formula & symmetry & case & functional & remark & cell volume per atom [A^3/atom] & experiment \\
\hline
cubic antiperovskite Sr$_3$SiO & Pm$\bar{3}$m & - & BEEF-vdW & - & 26 & Sr3SiO (Pnma): volume = 25.54 Å³/atom (diffraction) \\
Ba$_2$LiO$_2$Br & R$\bar{3}$m & - & DFT-PBEsol & - & 25 & - \\
SrCaIr2Fe2Sn4 & C222 & - & PET-OMat-S (machine-learned potential) & not the ground state & 22 & - \\
TaW$_3$ & Cmcm & - & BEEF-vdW & - & 17 & - \\
CoAgTe$_4$ & P2/m & at 1 GPa & PET-OMAD-S (machine-learned potential) & - & 24 & - \\
Mg$_2$ZnO$_3$ & P$\bar{6}$m2 & - & DFT (r2SCAN) & - & 11 & - \\
GeSi2C3 & Cm & +1% biaxial strain in the (001) plane & DFT-PBEsol & - & 11 & - \\
Ni$_5$Al$_3$ & Cmmm & +1% biaxial strain in the (100) plane & r2SCAN+rVV10 & - & 11 & - \\
Ca$_4$PbTe$_5$ & I4/mmm & - & r2SCAN+rVV10 & - & 33 & - \\
Co$_2$TiSi$_2$ & I4/mmm & - & DFT (r2SCAN) & - & 13 & - \\
SrBe2PAs & I4mm & - & DFT-PBEsol & - & 17 & - \\
c-TiS$_2$ & - & - & DFT (LDA) & - & 18 & TiS2 (C2/m): volume = 39.12 Å³/atom (diffraction) \\
MgScCu2 & Fm-3m & -1% biaxial strain in the (111) plane & DFT (r2SCAN) & - & 16 & - \\
GaAl$_3$N$_4$ & R3m & - & DFT-PBEsol & - & 11 & - \\
MgZnGe & F$\bar{4}$3m & - & DFT (r2SCAN) & - & 19 & - \\
Y$_2$CuSn & P4/mmm & - & hybrid DFT (HSE06) & - & 24 & - \\
Sn$_2$Si$_3$C$_4$Ge & R3m & - & DFT (LDA) & - & 14 & - \\
MgZnSi$_2$P$_4$ & Cm & - & DFT-PBEsol & - & 20 & - \\
RbMgH2F & P4/mmm & +1.5% uniaxial strain along [110] & PET-OMAD-S (machine-learned potential) & - & 14 & - \\
Ti$_3$Te & P6$_3$/mmc & - & DFT-PBEsol & - & 17 & - \\
SrAg$_2$Se$_2$ & P$\bar{3}$m1 & - & DFT (LDA) & - & 23 & - \\
Sn2SiGe2 & Imm2 & - & DFT (r2SCAN) & - & 27 & - \\
TaPt$_2$S$_3$Se$_3$ & P3m1 & -0.8% uniaxial strain along [1-100] & rVV10 & - & 21 & - \\
CaMg2CdO4 & Cmmm & +1.5% biaxial strain in the (001) plane & r2SCAN+D3(BJ)-ATM & - & 12 & - \\